{"compound": "GaAlSbAs", "space_group": "Pmm2", "method": "SCAN", "atomic volume [Å³/atom]": 25.7}
{"compound": "monoclinic CoNiGeSi", "space_group": "Pm", "system": "-0.5% biaxial strain in the (001) plane", "method": "r2SCAN", "atomic volume [Å³/atom]": 12.3}
{"compound": "rhombohedral C4H6N4O4", "space_group": "R-3", "method": "SCAN+rVV10", "atomic volume [Å³/atom]": 8.6, "experimental value": "volume = 9.41 Å³/atom (293 K, diffraction)"}
{"compound": "trigonal Pd2AuCuSn4", "space_group": "P-3m1", "method": "HSE06", "atomic volume [Å³/atom]": 20.3}